crystal  space group  system  functional  remark  result  measured
CoCl3  #12  -  RS-DDH  -  calculated smallest direct gap 3.203 eV  -
ordered Cs0.5Rb0.5H  #123  +2.4% biaxial strain in the (110) plane  PBEsol  -  energy relative to the unstrained cell 2.419 meV/atom; mean in-plane stress, positive in tension 0.696 GPa  -
YOI  #166  -2.4% biaxial strain in the (0001) plane  vdW-DF  -  calculated smallest direct gap 2.610 eV  -
cubic InN  -  -  MACE-MPA-0 (machine-learned potential)  -  volume 16 Å³/atom  InN (P63mc): volume = 15.39 Å³/atom (diffraction)
TiGa3  Pm-3m  -  r2SCAN  -  volume 15 Å³/atom  TiGa3 (I4/mmm): volume = 15.67 Å³/atom (diffraction)
InAl2Ga2N3As2  #8  -  SevenNet-l3i5 (machine-learned potential)  -  volume 16 Å³/atom  -
ScPt6Ga  P4/mmm  -  r2SCAN  -  density 17.39 g/cm³; mean distance to the nearest neighbour 2.770 Å; lattice constant a 3.954 Å; lattice constant c 7.851 Å; mean distance from the Ga site to its 12 nearest neighbours 2.773 Å  -
ordered In0.75Ga0.25P  #121  on the lattice of In3GaAs4  r2SCAN  -  calculated smallest direct gap 0.590 eV  In0.75Ga0.25P (P63mc): band gap = 1.6 eV (nanostructure, 10 K, photoluminescence assigned to band-to-band emission)
C2N2Te2  P212121  -  rev-vdW-DF2  -  volume 23 Å³/atom  -
ordered Sr0.8Ba0.2S  #87  -  TPSS  doubtful: it includes the strain energy of another functional's geometry  energy of formation -2.2 eV/atom  -
Sr2CoAuIn4  #38  -  r2SCAN  -  calculated band gap 0.0 eV  -
wurtz-kesterite Cu2ZnSiS4  -  -1.5% biaxial strain in the (001) plane  PBEsol  -  hole mass (harmonic mean over directions) 0.695 m_e; energy relative to the unstrained cell 4.126 meV/atom; mean in-plane stress, positive in tension -2.417 GPa  -
ordered ScHf0.5Zr1.5Zn3  #107  -2% biaxial strain in the (001) plane  PET-OMat-S (machine-learned potential)  -  volume 18 Å³/atom  -
Cd3Al2O6  R3m  -  r2SCAN  -  elastic constant C33 320.2 GPa; elastic constant C44 4.93 GPa; Poisson's ratio (Hill average) 0.444  -
Cd4ZnHgSe6  #1  -  r2SCAN  -  calculated smallest direct gap 0.779 eV  -
ordered CeSeBr0.5Cl0.5  #115  -1% uniaxial strain along [001]  PBEsol  -  net moment 0.3 μB/atom  -
UPS  #129  -  SevenNet-l3i5 (machine-learned potential)  -  volume 19 Å³/atom  volume = 19.34 Å³/atom (diffraction)
Co4Ga3Sn  #123  -0.75% uniaxial strain along [100]  r2SCAN  -  density of states within about 0.2 eV of the Fermi level 0.519 states/eV per atom; energy relative to the unstrained cell 0.475 meV/atom; uniaxial stress, positive in tension -1.573 GPa  -
Pb3SnS2Se2  #25  -  r2SCAN  doubtful: the gap is so narrow that the bands may be inverted  mean electron mass 0.14 m_e  -
Hf3Pt2CoAl3  P-62m  -  SevenNet-l3i5 (machine-learned potential)  -  lowest optical phonon at the zone centre (negative if imaginary) 56.21 cm⁻¹  -
MgMnTeO6  #149  at 2 GPa  r2SCAN  not the ground state  mean electron mass 1.02 m_e  -
ZnBi2O4  #12  -  HSE06  doubtful  mean electron mass 0.60 m_e  -
Sc2In2Al3N7  #8  -2.4% uniaxial strain along [010]  GLLB-SC  -  mean electron mass 0.91 m_e  -
NbB2  #194  on the lattice of WB2  r2SCAN  doubtful  shear modulus (Hill average) 260.0 GPa; Young's modulus (Hill average) 632.4 GPa; elastic constant C11 644.3 GPa; elastic constant C12 162.8 GPa; Poisson's ratio (Hill average) 0.216; longitudinal speed of sound in a polycrystal 10.17 km/s  unstrained NbB2 (P6/mmm): Young's modulus = 630 GPa